Simulation summary

1. GeSe2 (I-42d): r²SCAN cell parameter a 5.960 Å, c lattice constant 9.530 Å [lab value: a = 5.731, c = 9.691 Å (powder X-ray diffraction)]
2. V$_{2}$NiS$_{4}$ (P-1), Ti on the vanadium site, 1 in 10: r²SCAN cell parameter a 3.246 Å, b-axis lattice constant 5.856 Å, c lattice constant 6.317 Å, average distance from the dopant site to its 6 nearest neighbors 2.407 Å, relative change in volume per atom 1.120 %
3. LuY$_{4}$LaO$_{9}$ (Cm), S on the O site (next to 2 La and 3 Y), 1 in 27: r²SCAN cell parameter a 13.91 Å, b-axis lattice constant 3.577 Å, c lattice constant 8.745 Å, average distance from the dopant site to its 5 nearest neighbors 2.732 Å, relative change in volume per atom 1.843 %
4. InAuPd$_{2}$Sc$_{4}$ (R-3m): r²SCAN cell parameter a 4.777 Å, c lattice constant 23.54 Å, crystallographic density D$_{x}$ 7.545 g cm⁻³, avg. NN distance r$_{NN}$ 2.863 Å, shortest interatomic distance 2.822 Å
5. AgY$_{4}$ (I4/m): r²SCAN cell parameter a 8.945 Å, c lattice constant 3.688 Å
6. NiV, slab cut parallel to the (110) plane, about 9 Å thick ({100} on the underlying cubic axes): GGA-PBEsol cell parameter a 3.518 Å, b-axis lattice constant 3.690 Å, avg. NN distance r$_{NN}$ 2.442 Å, thickness t measured between outermost atomic centres 6.962 Å
7. GaMo$_{2}$C MAX phase (P6$_{3}$/mmc), Se on the C site, 1 in 8: r²SCAN cell parameter a 3.097 Å, c lattice constant 13.24 Å, average distance from the dopant site to its 6 nearest neighbors 2.500 Å, relative change in volume per atom 3.817 %
8. WMoS3Se (Pmc21): r²SCAN+D3(BJ) cell parameter a 3.203 Å, b-axis lattice constant 5.540 Å, c lattice constant 12.57 Å
9. CuAg$_{12}$Au$_{3}$ (P4/mmm), Hg on the Au site (site 1 of 2), 1 in 6: r²SCAN cell parameter a 4.128 Å, c lattice constant 16.07 Å, average distance from the dopant site to its 12 nearest neighbors 2.932 Å, relative change in volume per atom 0.688 %
10. VCr$_{4}$Te$_{8}$ (P-3m1): r²SCAN cell parameter a 7.902 Å, c lattice constant 6.232 Å
11. V$_{2}$NbTaN$_{4}$ (P-6m2), Hf on the Ta site, 1 in 4: r²SCAN cell parameter a 2.886 Å, c lattice constant 10.73 Å, average distance from the dopant site to its 6 nearest neighbors 2.215 Å, relative change in volume per atom 0.584 %
12. zinc-blende HgSe (F-43m), Zr substituting for Hg, 1 in 16: r²SCAN cell parameter a 6.230 Å, average distance from the dopant site to its 4 nearest neighbors 2.564 Å, relative change in volume per atom 2.251 %
13. wolframite-type magnesium molybdate, Ca on the Mg site, 1 in 4: r²SCAN cell parameter a 4.791 Å, b-axis lattice constant 5.746 Å, c lattice constant 4.963 Å, average distance from the dopant site to its 6 nearest neighbors 2.276 Å, relative change in volume per atom 4.830 %
14. ordered Sc$_{0.625}$In$_{0.375}$N (Fmm2): r²SCAN cell parameter a 6.464 Å, b-axis lattice constant 9.118 Å, c lattice constant 12.87 Å
15. InAuLaSr (F-43m), Lu on the La site, 1 in 8: r²SCAN cell parameter a 7.762 Å, average distance from the dopant site to its 8 nearest neighbors 3.120 Å, relative change in volume per atom -1.186 %
16. Nb13Au3 (Pmmm): GGA-PBEsol cell parameter a 5.190 Å, b-axis lattice constant 5.192 Å, c lattice constant 10.37 Å